Simulation summary

Calculations on TiFe3Al2 (P4/mmm) (-1.2% (001) biaxial strain) with EAM (force field) yield an average volume per atom of 14 Å³/atom. Calculations on VMn2Si (P4/mmm) (+1.5% (001) biaxial strain) with GGA-PBEsol yield an average volume per atom of 11 Å³/atom. Calculations on Sr2CuO3 (Immm) (-1.5% (100) biaxial strain) with PBEsol+DMFT yield a maximum PM-phase persistent d-shell moment of 0.130 Bohr magnetons, a maximum instantaneous local moment of a d shell of 0.760 Bohr magnetons and a m*/m_band of 1.589. With GGA-PBEsol, we obtain for FeIr4Al3 (P4/mmm) a theoretical band gap of 0.0 eV. With r²SCAN, we obtain for CdBe7S5Se3 (P3m1) an average volume per atom of 17 Å³/atom. With BEEF-vdW, we obtain for VTe2 (P63mc) (+1.5% (0001) biaxial strain) (remark: doubtful) a total magnetic moment per atom of 0.4 μ_B/atom. With r²SCAN, we obtain for Au3Li7 (C2/m) (constrained to the Au3Ag7 lattice) a ΘD (elastic) of 171.8 K. With HSE, we obtain for Y2Zr2O7 (Fd-3m) (+3.6% uniaxial strain along [001], other dimensions held) a theoretical band gap of 4.5 eV. Calculations on Mg2SnS2Te (P3m1) with SCAN yield a theoretical band gap of 0.7 eV. With rev-vdW-DF2, we obtain for Hg2SO4 (P2/c) (+2.4% biaxial strain in the (001) plane, other dimensions held) a theoretical Eg^dir of 2.322 eV. Calculations on Gd2CoAl4Si2 (I4/mmm) with PBEsol+DMFT yield a maximum PM-phase persistent d-shell moment of 0.062 Bohr magnetons, a maximum instantaneous local moment of a d shell of 1.291 Bohr magnetons and a m*/m_band of 1.048. With GGA-PBEsol, we obtain for Mn2SiSe4 (I-42m) (remark: doubtful) a hole effective mass (harmonic mean over directions) of 1.814 m₀. Calculations on TlVF8 (Amm2) with BEEF-vdW yield an electron effective mass of 0.56 m₀. Calculations on YScS (P4/nmm) with r²SCAN yield a K0 of 82 GPa. With rev-vdW-DF2, we obtain for RuO4 (C2/c) (+1.5% [100] uniaxial strain) an average volume per atom of 15 Å³/atom. Calculations on Mg2Zr2AgPdIn2 (P-4m2) with LDA (remark: doubtful: it includes the strain energy of another functional's geometry) yield an E_f of -0.3 eV per atom. Calculations on Sr4Ga6O12S (I-43m) with r²SCAN yield an isotropic Poisson ratio (VRH) of 0.394, a longitudinal sound speed in the polycrystalline material of 5.328 km/s, a vt (polycrystal) of 2.225 km/s and a ΘD (elastic) of 282.2 K. Calculations on Tl2Sc2Bi2S (I4/mmm) with r2SCAN+rVV10 yield a theoretical band gap of 0.0 eV. Calculations on 1T-VS2 (P-3m1) (at 6 gigapascals) with vdW-DF-cx yield a theoretical band gap of 0.0 eV. With PET-OMat-S (machine-learned potential), we obtain for Sc5RuAg4 (P4/mmm) an average volume per atom of 20 Å³/atom. With GGA-PBEsol, we obtain for Gd2Pt5Si2 (P4/mmm) a near-Fermi-level density of states (DOS, window half-width ≈ 0.2 eV) of 0.417 states/eV per atom, a spin polarization P close to the Fermi level of -8.40 %, a Hill-averaged shear modulus GH of 58.21 GPa, a Hill Young's modulus EH of 156.7 GPa, an elastic stiffness constant C11 of 225.2 GPa and an elastic stiffness constant C12 of 116.1 GPa. With WC, we obtain for CoNiP (P4/nmm) (+3% biaxial strain in the (100) plane, other dimensions held) (remark: doubtful: the average over energy may be far from the value at the Fermi level itself, and can even change the other way) a near-Fermi-level density of states (DOS, window half-width ≈ 0.2 eV) of 0.268 states/eV per atom. With HSE12s, we obtain for gamma-MnS (P63mc) (spins up-down-up-down) a total magnetic moment per atom of 0.0 μ_B/atom. Calculations on Ge3S2Te4 (P3m1) (+1% biaxial strain in the (0001) plane, other dimensions held) with MVS yield a theoretical band gap of 0.0 eV. With HSE, we obtain for InRuNi2C (P4/mmm) a K0 of 228 GPa. Calculations on keatite (SiO2) (-4.5% [110] uniaxial strain) with GGA-PBEsol yield an average volume per atom of 14 Å³/atom. In experiments on unstrained SiO2 (P43212), the volume is 13.22 Å³/atom (293 K, diffraction). Calculations on Nb2VPt (P42/mmc) (ferromagnetic order) with GGA-PBEsol yield a near-Fermi-level density of states (DOS, window half-width ≈ 0.4 eV) of 1.161 states/eV per atom, a spin polarization P close to the Fermi level of 3.46 % and a highest spin moment of any atom of 0.193 Bohr magnetons. Calculations on Ag8Co (I4/mmm) with r²SCAN (remark: not the ground state) yield a K0 of 107 GPa. Calculations on C15 ZrCo2 (Fd-3m) (+0.5% (001) biaxial strain) with LAK yield a near-Fermi-level density of states (DOS, window half-width ≈ 0.2 eV) of 1.234 states/eV per atom. Calculations on MgIn2SnO6 (P-6m2) with HSE yield a theoretical Eg^dir of 1.658 eV. Calculations on Heusler MnCo2Ge (-2% (111) biaxial strain) with GGA-PBEsol yield a near-Fermi-level density of states (DOS, window half-width ≈ 0.2 eV) of 0.309 states/eV per atom, a Fermi velocity averaged over the Fermi surface of 5.134 10⁵ m/s, a spin polarization P close to the Fermi level of 96.80 %, a highest spin moment of any atom of 2.946 Bohr magnetons, an E_strain of 13.76 meV/atom and an avg. in-plane stress (+ = tension) of -10.08 GPa. Experiment gives unstrained MnCo2Ge (Fm-3m) an ordered moment of 3.61 μB (for Mn, spin moment, neutron scattering). With WC, we obtain for LaScP2 (R-3m) a near-Fermi-level density of states (DOS, window half-width ≈ 0.2 eV) of 0.145 states/eV per atom.